Computed values

wurtzite CdS, -1% biaxial strain in the (10-10) plane
functional: DFT (PBEsol)
remark: without LO-TO splitting
ω_max(Γ): 300 1/cm
measured: CdS (F-43m): highest zone-centre phonon = 246 cm⁻¹ (film, 4.1 nm, 100 K, in situ resonant Raman)

Pb2TiSnO6 (space group P4mm)
functional: DFT (PBEsol)
remark: without LO-TO splitting
ω_max(Γ): 730 1/cm